First-principles data

1. rhombohedral Cs₃K₃HgF₈ (cesium potassium mercury fluoride) (R-3m, rhombohedral): r²SCAN r2SCAN gap without the coupling 3.90 eV
2. orthorhombic BaW₂O₉Te (Pnma, orthorhombic): r²SCAN r2SCAN gap without the coupling 3.35 eV
3. Rb2CeBr2Cl4 (I4/mmm): r²SCAN r2SCAN gap without the coupling 1.65 eV
4. triclinic C₁₃H₁₂ClNO₃S (P-1, triclinic): r²SCAN r2SCAN gap without the coupling 3.37 eV
5. triclinic Na₂SnGe₂O₈H₂ (P-1, triclinic): r²SCAN r2SCAN gap without the coupling 3.65 eV
6. MgNiO3 (R-3): r²SCAN r2SCAN gap without the coupling 1.63 eV
7. PdS2 (C2/m): r²SCAN r2SCAN gap without the coupling 0.16 eV [experiment: PdS2 (Pbca): band gap = 0.7 eV]
8. Rb2Na3InBr6 (C2/m): r²SCAN r2SCAN gap without the coupling 3.22 eV
9. triclinic C₂₂H₂₆Cl₂N₆Pd (P-1, triclinic): r²SCAN r2SCAN gap without the coupling 2.91 eV
10. trigonal Ba₆As₃Br₂Cl (P-3m1, trigonal): r²SCAN r2SCAN gap without the coupling 1.37 eV
11. monoclinic BePH₃ (C2, monoclinic): r²SCAN r2SCAN gap without the coupling 3.43 eV
12. rhombohedral LiAc₂TaS₆ (lithium actinium tantalum sulfide) (R-3, rhombohedral): r²SCAN r2SCAN gap without the coupling 1.21 eV
13. Cs2LiScBi2 (Ibam): r²SCAN r2SCAN gap without the coupling 1.13 eV
14. hexagonal CsBaCO₃F (P-6m2, hexagonal): r²SCAN r2SCAN gap without the coupling 4.76 eV
15. orthorhombic CsKSnO₃ (cesium potassium tin oxide) (Cmcm, orthorhombic): r²SCAN r2SCAN gap without the coupling 2.82 eV
16. hexagonal Na₃P (trisodium phosphide) (P6₃cm, hexagonal): r²SCAN r2SCAN gap without the coupling 0.96 eV
17. monoclinic BiSbTe₃ (P2/m, monoclinic): r²SCAN r2SCAN gap without the coupling 0.49 eV
18. triclinic C₁₀H₁₂O₁₄Y₂ (P-1, triclinic): r²SCAN r2SCAN gap without the coupling 4.13 eV
19. K3VO2(SO4)2 (P21): r²SCAN r2SCAN gap without the coupling 3.89 eV
20. triclinic C₈H₈O₄Zn (P-1, triclinic): r²SCAN r2SCAN gap without the coupling 4.72 eV
21. cubic Cs₂CuScBr₆ (cesium copper scandium bromide) (Fm-3m, cubic): r²SCAN r2SCAN gap without the coupling 2.04 eV
22. orthorhombic AlNbBr₈ (aluminum niobium bromide) (Cmcm, orthorhombic): r²SCAN r2SCAN gap without the coupling 1.73 eV
23. RbLaCdS3 (Cmcm): r²SCAN r2SCAN gap without the coupling 2.99 eV
24. triclinic C₂₈H₄₀NiO₂P₂ (P-1, triclinic): r²SCAN r2SCAN gap without the coupling 2.33 eV